Simulation summary

Calculations on intermetallic RuIr5 (Cmmm, #65) ((001)-plane biaxial strain: +3%) with WC yield a density of electronic states g(E) within roughly 0.2 eV on either side of the Fermi level of 0.945 states/eV per atom.

Calculations on intermetallic ScTiCo4 (F-43m, #216) with DFT (PBEsol) yield a K0 of 204 GPa.

Calculations on the barium silver titanium fluoride BaAg2TiF8 (P2/m, #10) ((100)-plane biaxial strain: -1.5%) with DFT (r2SCAN) yield a wavenumber of the lowest-lying optical phonon at the Brillouin zone centre (negative if imaginary) of 42.73 cm-1, a mean high-frequency relative permittivity of 2.799 and a directionally averaged long-wavelength refractive index of 1.673.

Calculations on the magnesium zinc oxide Mg2Zn3O5 (R3m, #160) with hybrid DFT (HSE06) yield a calculated direct gap Eg,dir of 3.000 eV. In the lab, Zn0.6Mg0.4O (alloy, wurtzite, P63mc) shows an optical gap of 4.35 eV (film, 298 K, direct-gap plot, excitonic edge, barrier layer, optical transmittance).

With DFT (r2SCAN), we obtain for the hafnium tantalum vanadium carbide Hf2TaV3C4 (C2, #5) a density of 9.812 g cm⁻³, an average nearest-neighbor distance of 2.083 Å, a unit cell dimension a of 5.149 Å, a length of lattice vector b of 9.777 Å, a lattice parameter c of 5.149 Å and a conventional unit-cell parameter β of 105.3 °.

With DFT (PBEsol), we obtain for TaCu2 (I4/mmm) a basal-plane resistivity due to electron-phonon scattering at 300 K of 14.80 μΩ·cm, a 300 K lattice-scattering resistivity along c of 22.88 μΩ·cm, an electron-phonon interaction constant lambda of 0.806 and a mean free path le of conduction electrons at 300 K of 3.971 nm.

Calculations on Br4Cl2CsLiSn (C2, #5) ((001)-plane biaxial strain: -3%) with WC (remark: without LO-TO splitting) yield a highest optical phonon frequency at Γ of 321 cm-1.

With DFT (PBEsol), we obtain for Al2As3BiIn2 (Pmm2, #25) a mean atomic volume of 27.5 Å3/atom.

With SCAN0, we obtain for the magnesium mercury telluride Mg3HgTe4 (P-43m, #215) a calculated E_gap of 2.67 eV.

With DFT (r2SCAN), we obtain for the calcium gold fluoride CaAuF5 (P-1, #2) ((001)-plane biaxial strain: -1%) (remark: without LO-TO splitting) a highest optical phonon frequency at Γ of 603 cm-1.

Calculations on PdS4SeSn2Te (P1, #1) with DFT (LDA) yield a harmonic average of the effective mass of holes over crystal directions of 0.423 m_0.

Calculations on TiRh3 (Pm-3m) with DFT (PBEsol) yield a wavenumber of the lowest-lying optical phonon at the Brillouin zone centre (negative if imaginary) of 171.6 cm-1.

With DFT (r2SCAN), we obtain for YN (P63/mmc) a unit cell dimension a of 4.018 Å, a lattice parameter c of 4.905 Å, a density of 4.983 g cm⁻³ and an average nearest-neighbor distance of 2.320 Å. Experimentally, YN (phase not stated) has a density of 5.9 g/cm³ (theoretical density, cubic).

Calculations on K3NbS4 (I-43m) (on the lattice of Tl3NbS4) with DFT (r2SCAN) yield a wavenumber of the lowest-lying optical phonon at the Brillouin zone centre (negative if imaginary) of 55.91 cm-1, a mean high-frequency relative permittivity of 3.747, a directionally averaged long-wavelength refractive index of 1.936 and a double refraction (ne − no) of 0.000.

With BEEF-vdW, we obtain for the hafnium titanium selenide HfTi2Se6 (P-31m, #162) a density of electronic states g(E) within roughly 0.4 eV on either side of the Fermi level of 0.354 states/eV per atom.

Calculations on ottemannite (S3Sn2) (Pnma, #62) with DFT (r2SCAN) yield a wavenumber of the lowest-lying optical phonon at the Brillouin zone centre (negative if imaginary) of 27.23 cm-1.

Calculations on GeSi5W3 (C2, #5) with DFT (PBEsol) yield a transverse elastic wave velocity in the polycrystal of 3.776 km s⁻¹ and a Debye temperature from elastic constants of 522.2 K.

With GW (G₀W₀@r2SCAN), we obtain for 3C-AlN (strained +3.38% in shear between [110] and [001]) a calculated direct gap Eg,dir of 6.010 eV. Experimentally, AlN (F-43m) has a smallest direct gap of 5.93 eV (film, spectroscopic ellipsometry).

Calculations on kesterite-type Cu2GeTe4Zn ([100] axis strained uniaxially by +2%) with SevenNet-l3i5 (machine-learned potential) yield an E(ε) − E(0) of 1.072 meV atom⁻¹ and a σ_uniaxial (tensile > 0) of 0.626 GPa.

Calculations on Br4CaCl2Li2Mg (P1, #1) ([010] axis strained uniaxially by -2%) with hybrid DFT (HSE06) yield a calculated direct gap Eg,dir of 5.918 eV.

With PET-OMat-S (machine-learned potential), we obtain for S7SeSn4 (R3m, #160) (1.5 GPa) an average lattice thermal conductivity at 300 K of 5.683 W/m-K, a basal-plane (⊥ c) lattice thermal conductivity at T = 300 K of 5.548 W/m-K, a phonon thermal conductivity along the c-axis at 300 K of 5.952 W/m-K and a lattice thermal conductivity (κxx + κyy + κzz)/3 at 300 K with one isotope per element of 5.784 W/m-K.

With GW (G₀W₀@r2SCAN), we obtain for S6SeTeZn8 (Pm, #6) a calculated E_gap of 3.15 eV.

With RPA@r2SCAN, we obtain for intermetallic CaZrRhAl (F-43m, #216) a ΔEf of -0.35 eV atom⁻¹.

With vdW-DF3-opt2, we obtain for intermetallic TaNbMoRh (P4mm, #99) a calculated E_gap of 0.00 eV.